Computed values

With GGA-PBEsol, we obtain for Mo7Nb (space group P4/mmm) a mean atomic volume of 16 Å³ per atom. With LDA, we obtain for RuMn4Hf5 (space group P4/mmm) (remark: doubtful) a mean atomic volume of 15 Å³ per atom. Calculations on SnCu6 (space group R-3m) (ε_biax = +1.5% in the (10-10) plane) with LDA yield a DOS within ~0.2 eV of EF of 0.290 states/eV per atom. With PBEsol+DMFT, we obtain for Fe5PtPd2 (space group Cmmm) a largest paramagnetic-state d-shell local moment at long times of 2.607 Bohr magnetons and a largest equal-time local magnetic moment of any d shell of 2.816 Bohr magnetons. Calculations on Cu4Y2As5 (space group I4/mmm) (uniaxial strain ∥ [110]: +1.6%) with r²SCAN yield a length of lattice vector a of 3.956 angstrom, a c-axis lattice parameter of 25.11 angstrom, a ρ_calc of 6.817 g cm⁻³, an average nearest-neighbor distance of 2.601 angstrom, a distance from arsenic to the closest atom in its first coordination shell of 2.436 angstrom and a distance from As to its farthest first-shell neighbor of 3.033 angstrom. Calculations on Re2Sn3Te10 (space group P-3m1) with BEEF-vdW yield a DOS within ~0.4 eV of EF of 0.847 states/eV per atom. With GGA-PBEsol, we obtain for PdEuGe3 (space group I4mm) a formation energy per atom of -0.7 eV per atom. Calculations on Al4CuPtCaSr (space group P1) with GGA-PBEsol yield a DOS within ~0.4 eV of EF of 0.425 states/eV per atom and an E − E(Amm2 ordering) of 3.478 meV atom⁻¹. Calculations on NiS2 (nickel disulfide) (space group P-3m1) with rev-vdW-DF2 yield a formation energy per atom of -0.4 eV per atom. In the lab, NiS2 (Pa-3) shows a formation enthalpy of -124.9 kJ/mol (298 K). With B3PW91, we obtain for CH4N2Te (space group Pnma) a calculated minimum vertical band gap of 4.054 eV. Calculations on CoCu (space group P-3m1) (at 5 GPa) with GGA-PBEsol yield a magnetic moment of 0.8 μ_B/atom. With PET-OMat-S (machine-learned potential), we obtain for Mn3CrMo4 (space group P4/mmm) a mean atomic volume of 13 Å³ per atom. Calculations on TiCu2Se2Te (space group Imm2) with SCAN+rVV10 yield an electron effective mass m* of 1.14 m0. With MS2, we obtain for Pb2TiLiO6 (space group I4/m) a DOS within ~0.2 eV of EF of 0.294 states/eV per atom. Calculations on Ga2ZnCo9 (space group P4/mmm) (ε_biax = -3% in the (001) plane) with r²SCAN yield a magnetic moment of 1.1 μ_B/atom. Calculations on InTe2 (space group P-3m1) with rVV10 yield a formation energy per atom of -0.1 eV per atom.